Computed values

1. hexagonal Ti₃S₄ [P6₃/m, hexagonal]: PET-MAD-S 1.6 (machine-learned potential) bulk elastic modulus 71 GPa
2. hexagonal Fe₃Sn [P6₃/mmc, hexagonal]: DFT (PBEsol) unit-cell edge length a 5.350 Å, lattice parameter c 4.255 Å; vs expt.: a = 5.463, c = 4.355 Å (powder X-ray diffraction)
3. monoclinic Si₃Se₂O₄ [C2, monoclinic], Ge substituting for Si (4-fold site), substitution level 1/9: HSEsol calculated largest E_g near the Fermi energy 2.703 eV, calculated highest occupied to lowest unoccupied eigenvalue gap 2.703 eV
4. w-BN [P63mc], (11-20) surface, 7.7 Å film: DFT (PBE) surface energy per unit area 2.2 J m-2